Simulation summary

InAgCs2Cl6 double perovskite in Fm-3m, No. 225, at the r2SCAN+rVV10 geometry / PBE0 / theoretical smallest direct gap 3.07 eV
InI in Cmcm, on the r2SCAN+rVV10 structure / CAM-B3LYP / theoretical smallest direct gap 4.11 eV
LiNaHSiB3O8 in P21/c, No. 14 / r2SCAN0 / theoretical smallest direct gap 8.36 eV
cubic BaZrO3 in Pm-3m, on the r2SCAN structure / TASK / theoretical smallest direct gap 4.65 eV; vs expt.: smallest direct gap = 4.86 eV (cubic perovskite, UV-visible transmittance)